We ran HSE on Al1 Cs2 Ga1 Se4 [C2] and found that its theoretical E_gap is 3.55 eV.

We ran HSE06 with spin-orbit coupling on LaBe2B3O8 [P1] and found that its theoretical E_gap is 6.82 eV.

We ran r²SCAN on trimagnesium dibismuthide [P42/nmc] (remark: without spin-orbit coupling) and found that its theoretical E_gap is 0.58 eV. As measured, Mg3Bi2 (amorphous) has an optical gap of 0.26 eV (film, 85 K, as deposited, unannealed, optical absorption).

We ran HSE on Ge1 O4 Pt1 [I41md] and found that its theoretical E_gap is 2.76 eV.

We ran HSE on Ca2 Fe1 H6 Pd1 [P-3m1] and found that its theoretical E_gap is 1.86 eV.

We ran HSE on MgSi2P2Cl2 [R-3m] and found that its theoretical E_gap is 2.10 eV.

When Ba2 Hf5 O18 Ra4 Ti1 [C2/m] is calculated with DD-r2SCANH with spin-orbit coupling, the theoretical E_gap is 4.91 eV.

We ran r²SCAN on Ag1 Ba4 Li1 N8 Re2 [Pm] and found that its theoretical E_gap is 1.73 eV.

When Ba3 O4 Pd1 [I4/mmm] is calculated with HSE, the theoretical E_gap is 3.69 eV.

When Ho6ReO12 [R-3] is calculated with HSE (remark: 4f levels left out), the theoretical E_gap is 1.64 eV.

We ran LDA on 1T-tantalum(IV) selenide and found that its theoretical E_gap is 0.00 eV. As measured, TaSe2 (2H, P63/mmc) has a band gap of 0 eV (a metal, no gap).

We ran HSE on tetragonal PdO [P42/mmc] and found that its theoretical E_gap is 0.97 eV. Experimentally, PdO (P42/mmc) has a band gap of 0.8 eV.

When MgHgZn2S4 [I-42m] is calculated with r²SCAN, the theoretical E_gap is 2.06 eV.

We ran HSE on Al1 Au1 Cu1 In1 Te4 [I-4] and found that its theoretical E_gap is 0.77 eV.

We ran r²SCAN on SbAs3O6 [R3c] and found that its theoretical E_gap is 3.48 eV.

When B5 Be1 Ti3 [P-62m] is calculated with r²SCAN, the theoretical E_gap is 0.00 eV.

We ran r²SCAN on NiZnAl4 [P4/mcc] and found that its theoretical E_gap is 0.00 eV.

When SrPb(BO3)2 [R-3] is calculated with r2SCAN+rVV10, the theoretical E_gap is 2.57 eV.

We ran HSE on Ge3 Se1 Te2 [Pnma] and found that its theoretical E_gap is 0.51 eV.

We ran DD-r2SCANH with spin-orbit coupling on As2 Ga4 Se3 Si2 Te1 [P3m1] and found that its theoretical E_gap is 1.17 eV.

When magnesium silicofluoride [R-3] is calculated with HSE, the theoretical E_gap is 10.41 eV.

When vanadia [P4/n] is calculated with HSE, the theoretical E_gap is 2.70 eV. Measurements on V2O5 (orthorhombic Pmmn) find an optical gap of 2.08 eV (powder, 300 K, UV-vis diffuse reflectance).

When Ge1 Si4 Sn1 [P-3m1] is calculated with r²SCAN, the theoretical E_gap is 0.21 eV.

We ran DD-r2SCANH with spin-orbit coupling on Br3 Cl3 I1 Nb3 Te1 [Cm] and found that its theoretical E_gap is 1.72 eV.